With r2SCAN, we obtain for orthorhombic CaBiFeB2O7 (space group Cmm2) a density of 5.44 g/cm³ and a cohesive energy of 5.74 eV/atom.

Calculations on the (110) surface of Cu2NbSbO6 (space group C2/m) with r2SCAN yield a surface energy of 0.70 J/m².

Calculations on monoclinic Ni2Sb2Se5 (space group P21/m) with r2SCAN+rVV10 yield a density of 6.49 g/cm³, an energy above competing phases of 59 meV/atom, a cohesive energy of 3.49 eV/atom and a states at Fermi level of 0.39 per eV per atom.

Calculations on hexagonal Sc2GeS5 (space group P63/mmc) with r2SCAN+rVV10 yield a volume of 22.4 Å³ per atom.

With r2SCAN+DMFT at 600 K with a fixed double counting, we obtain for hexagonal Mn2Ni3Ga (space group P63/mmc) (double counting: fixed, bands: r2scan, kelvin: 600) a magnetic ions' share of the states at the poorer edge of the gap by DMFT, taken as 0 if there is no gap or a wide band sets it of 0.00 % and a mean lasting moment of the Mn atoms by DMFT of 3.67 μB.

With r2SCAN+rVV10, we obtain for tetragonal LaAl3Te6 (space group P4/ncc) a volume of 33.2 Å³ per atom.

With r2SCAN, we obtain for RuB3 (space group Pmm2) a net magnetic moment of 0.00 μB per atom.

Calculations on Sc2S3 (space group R-3c) with r2SCAN+rVV10 yield a net magnetic moment of 0.00 μB per atom.

Calculations on trigonal K3Rh2 (space group P3) with r2SCAN (remark: the magnetic order is undecided) yield a net magnetic moment of 0.02 μB per atom.

With r2SCAN, we obtain for orthorhombic Sr3PtTe4 (space group Pmn21) a density of 5.96 g/cm³, an energy above competing phases of 50 meV/atom, a cohesive energy of 4.09 eV/atom and a states at Fermi level of 0.10 per eV per atom.

With r2SCAN, we obtain for tetragonal Sr2TiGeO6 (space group I41/amd) a net magnetic moment of 0.00 μB per atom.

With r2SCAN, we obtain for hexagonal ZrCo2 (space group P63/mmc) a formation energy of -0.20 eV per atom. Experimentally, ZrCo2 (Fd-3m) has a formation enthalpy of -107 kJ/mol (298 K, direct synthesis calorimetry).

Calculations on hexagonal RhSCl (space group P63mc) with r2SCAN yield a volume of 20.5 Å³ per atom.

With r2SCAN+U, we obtain for monoclinic NiAl3O5 (space group P2/m) a formation energy of -2.80 eV per atom.

Calculations on the (10-11) facet of rhombohedral TlAg2IO6 (space group R-3) with r2SCAN+rVV10 yield a work function of 5.27 eV.

Calculations on monoclinic GeS3 (space group C2/m) with r2SCAN+rVV10 yield a density of 2.72 g/cm³, an energy above competing phases of 30 meV/atom and a cohesive energy of 3.59 eV/atom. When GeS3 (amorphous) is measured, the density is 2.5 g/cm³.

Calculations on the (101) facet of marcasite-type cobalt diarsenide (spin polarisation off) with r2SCAN yield a work function of 4.99 eV.

Calculations on tetragonal NaFePd2 (space group P4/mmm) with r2SCAN yield a volume of 15.1 Å³ per atom.

Calculations on cubic FeAl (iron monoaluminide) (space group P213) with a learned potential, on a structure that the potential relaxed and DFT didn't yield a volume by a learned potential, on a structure that it relaxed and DFT didn't of 12.84 Å³ per atom, a formation energy by a learned potential, on a structure that it relaxed and DFT didn't of -0.179 eV per atom and an energy above rivals by a learned potential, on a structure that it relaxed and DFT didn't of 76 meV per atom. In the lab, FeAl (Pm-3m) shows a volume of 12.32 Å³/atom (diffraction). In the lab, FeAl (Pm-3m) shows a formation enthalpy of -51.04 kJ/mol (298 K).

With r2SCAN+U, we obtain for triclinic BaLaMnF7 (space group P-1) (remark: the magnetic order is undecided) a net magnetic moment of 0.00 μB per atom.

With r2SCAN, we obtain for monoclinic Pb2MgIrO6 (space group C2/m) a density of 9.68 g/cm³ and a cohesive energy of 4.59 eV/atom.

Calculations on monoclinic perovskite bismuth manganite (space group C2/c) (transition: Curie) with HSE06 fit to orders yield a mean-field Curie temperature by the fit to orders in HSE06 of 303 K, a Curie-Weiss temperature by the fit to orders in HSE06 of 276 K, a magnon bandwidth by the fit to orders in HSE06 of 91 meV and a spin-wave stiffness by the fit to orders in HSE06 of 74 meV Å². In the lab, BiMnO3 (monoclinic distorted perovskite) shows a Curie-Weiss temperature of 110 K (magnetic susceptibility).

Calculations on hexagonal Ti6Ge (space group P-6m2) with r2SCAN yield a volume of 16.5 Å³ per atom.

With r2SCAN, we obtain for the (111) facet of tetragonal TmFePt6 (space group P4/mmm) a work function of 4.49 eV.